1. Ga5P2As2Sb (space group R3m), (11-20) surface, 6.1 Å film: PBE mean distance to the closest neighbouring atom 2.435 angstrom, slab thickness between the outermost nuclei 5.008 angstrom, smallest interatomic separation 2.347 angstrom
2. GaAlO3 (space group R32): HSE06 calculated max. energy gap near E_F 5.565 eV, calculated occupied-unoccupied gap 5.565 eV [experiment: GaAlO3 (alloy, R-3c): band gap = 6.45 eV (film, XPS energy-loss onset)]
3. CuAl6 (space group #12), (100) surface plane, d_slab = 16.8 Å: LDA (remark: doubtful: it includes the strain energy of another functional's geometry) E_surf 1.10 J/m2
4. W2Mo5, (001) film, about 10 Å thick ({411} on the underlying cubic axes), with Ta for the outermost Mo: PBE mean distance to the closest neighbouring atom 2.663 angstrom, separation of the outermost nuclei along the surface normal 9.482 angstrom, nearest-neighbour distance from a substitution site to the rest of the slab 2.628 angstrom
5. FePdSi4 (space group R-3m), (11-20) surface, 7.5 Å film: r2SCAN+rVV10 work function 4.88 eV
6. Mg6Sb2PAs (space group #12): PET-OMat-S (machine-learned potential) K_0 44 GPa
7. KCu4Se3 (space group #123), Hf(K), 1 out of 4: AM05 density of states within about 0.4 eV of the Fermi energy 0.255 states/eV per atom
8. delta′-NbN, (11-20) surface plane, d_slab = 7.4 Å: PBEsol density of states within about 0.2 eV of the Fermi energy 0.520 states/eV per atom
9. Zn5S4Te (space group #119), (100) surface plane, d_slab = 5.8 Å: LDA valence band maximum below the vacuum level 5.16 eV
10. CdZnSe2 (space group #156), (11-20) surface plane, d_slab = 10.3 Å: PBEsol conduction band minimum below the vacuum level 4.16 eV
11. Ba2OS (space group #166), (11-20) surface plane, d_slab = 8.3 Å: PBE+D3(BJ) conduction band minimum below the vacuum level 0.52 eV
12. Re2C (space group P63/mmc), neutral H interstitial, 24-atom cell: r2SCAN maximum atomic displacement in the host lattice 0.025 angstrom
13. NaSn2As2 (space group R-3m), (11-20) surface, 8.1 Å film: PBE work function 4.44 eV
14. TlGeF3 (space group #11), two-dimensional (2D) nanosheet, number of layers: 1: HSE06@PBE conduction band minimum below the vacuum level 1.63 eV
15. AlB2-type TaB2 (space group P6/mmm), P substituting for B, under +0.75% of biaxial strain in the (0001) plane, 12.5% P: PBE density of states within about 0.4 eV of the Fermi energy 0.393 states/eV per atom
16. Mo (space group Im-3m), (110) surface, 15.4 Å film: LDA density of states within about 0.2 eV of the Fermi energy 0.779 states/eV per atom
17. MoReS3Se (space group #6), two-dimensional (2D) nanosheet, layer count 2: rVV10 (remark: doubtful) work function 4.40 eV
18. GeSiO4 (space group #20), N(O) (site 2 of 2), dopant: N, 12.5%: HSE06@PBE (remark: doubtful) calculated max. energy gap near E_F 2.970 eV
19. M'-YTaO4 (space group P2/c), As substituting for O (3-fold site), 1 in 16: PBEsol unit-cell parameter a 5.236 angstrom, lattice parameter b 5.569 angstrom, c-axis lattice parameter 5.320 angstrom, mean distance between the dopant and the closest atom 2.416 angstrom, change in cell volume per atom 5.633 %
20. alpha-cristobalite GeO2, (001) surface plane, d_slab = 7.2 Å: r2SCAN mean distance to the closest neighbouring atom 1.705 angstrom, slab thickness between the outermost nuclei 6.346 angstrom, smallest interatomic separation 1.623 angstrom
21. Zn3SeTe2 (space group #156): PBE+SOC conduction-band effective mass 0.08 m_e
22. In2GaAs3 (space group #119), (100) surface plane, d_slab = 4.2 Å: LDA mean distance to the closest neighbouring atom 2.482 angstrom, slab thickness between the outermost nuclei 2.713 angstrom, smallest interatomic separation 2.380 angstrom
23. AlSb, slab model of the (110) surface, approximately 9 Å thick: SCAN conduction band minimum below the vacuum level 4.12 eV
24. LaB6 (space group #221), neutral La(i), supercell size: 28 atoms, chemical potential limit: B-rich: LDA (remark: doubtful: it includes the strain energy of another functional's geometry) defect formation enthalpy ΔH_f 13.65 eV
25. HfMoAs2 (space group #44), (010) surface plane, d_slab = 3.5 Å: r2SCAN (remark: doubtful: the gap is so narrow that the bands may be crossed or inverted) calculated E_g (direct) 0.106 eV
26. SnSiO4 (space group #31): PBE E_form -1.95 eV atom⁻¹
27. NbSi2C3 (space group #156), (11-20) surface plane, d_slab = 6.3 Å: LDA valence band maximum below the vacuum level 4.31 eV
28. zinc-blende AlP (space group F-43m), neutral P-on-Al antisite, 54-atom cell, P-rich: revTPSS (remark: doubtful: it includes the strain energy of another functional's geometry) defect formation enthalpy ΔH_f 1.95 eV
29. Mo3TlTe3 (space group #176), (0001) surface plane, d_slab = 4.6 Å: PET-OMat-S (machine-learned potential) E_surf 0.72 J/m2
30. CdSbSe3, two-dimensional (2D) nanosheet: LDA conduction band minimum below the vacuum level 4.91 eV
31. Sc2InCu3O6 (space group #12): r2SCAN calculated band gap 2.10 eV
32. Ge3Si3N8 (space group #146), O(N) (next to 2 Ge and 1 Si), 1 out of 16: SevenNet-0 (machine-learned potential) substitutional energy -1.81 eV